crystal  symmetry  system  functional  remark  result  measured
Y₈BiSc₇O₂₄  P1̄  -  r²SCAN0  -  volume 12.5 Å³ per atom  -
Sr₈LaZr₇O₂₄  P1̄  -  r²SCAN0  -  energy of formation -3.50 eV per atom  -
Ag2ZnSiO4  Pc  -  HSE06  -  calculated least direct gap 2.30 eV; density 5.87 g/cm³; energy above competing phases 12 meV/atom  -
GeSiO₄  I4̄  -  DD-r²SCANH with spin-orbit coupling  -  excess of the least direct gap over the band gap by DD-r2SCANH 0.11 eV  -
AgBi₂₄Sb₇Se₄₈  Cm  -  r²SCAN+rVV10  -  bulk modulus 31 GPa  -
In₅As₃Se₃  Pmm2  -  derived from HSE06, and from the study of doping limits (r²SCAN+rVV10, against HSE06's band edges)  -  span between the two doping limits 0.85 eV  -
Pb₁₁ZnSn₄Te₁₆  Cm  -  HSEsol  -  net moment 0.00 μB per atom  -
La₃InN  Cmcm  -  r2SCAN  -  energy of formation -0.92 eV per atom  -
Dy₆Mn₂₃  Fm3̄m  -  r2SCAN  4f moments left out  largest atomic moment 3.83 μB; magnetisation 0.79 T; size of the spin polarisation at Fermi level 82 %  saturation moment per atom 1.78 μB
Ti₅NbC₃  C2/m  -  r2SCAN  -  shear modulus 119 GPa; Young's modulus 298 GPa  -
Cs₂PSe₅  P1̄  -  r²SCAN+rVV10  -  energy of formation -0.78 eV per atom  -
SbTe5  P2/m  -  r²SCAN+rVV10  -  density 6.64 g/cm³; energy above competing phases 67 meV/atom; cohesive energy 2.54 eV/atom; states at Fermi level 0.46 per eV per atom  -
Au6Hg5  P63/mcm  (11-21) surface  r2SCAN  -  surface energy 0.61 J/m²  -
TiSnO₄  P4̄2₁m  -  r²SCAN+rVV10  -  volume 11.2 Å³ per atom  -
monoclinic Lu2O3  C2/m  -  r2SCAN  -  bulk modulus 171 GPa  Lu2O3 (Mn2O3 type, Ia-3): bulk modulus 139.74 GPa (polycrystal, 293 K, adiabatic, 96% dense, resonance)
RbMnGaF₆  P312  -  r2SCAN  -  shear modulus 14 GPa; Young's modulus 37 GPa  -
GdHgSn₂  P4/mmm  -  r2SCAN  -  volume 25.0 Å³ per atom  -
AgAsSe₃F₆  C2/m  -  HSE06  -  calculated band gap 2.74 eV  -
Ag₂CuPS₄  I4̄  interstitial lithium (Liᵢ)  the study of a defect (r²SCAN, against HSE06's band edges)  -  defect's formation energy in mid-gap, under the growth that favours it 1.37 eV; interstitial's formation energy in mid-gap, from its element -0.88 eV  -
ThCo₂Al₅  Immm  -  r2SCAN  -  energy of formation -0.49 eV per atom  -
LuIn₃Al₈Sb₁₂  P1  -  HSEsol  -  calculated band gap 1.67 eV  -
Janus SnSeS  P3m1  -  HSE06  -  calculated band gap 1.62 eV  SnSeS (alloy, P-3m1): band gap 1.59 eV (nanostructure, diffuse reflectance)
Cu₃Co₃Te₂O₁₂  I2₁3  -  r²SCAN+U  -  shear modulus 60 GPa; Young's modulus 160 GPa  -
MgHg₄Se₅  I4̄m2  -  HSE06  -  calculated least direct gap 0.41 eV  -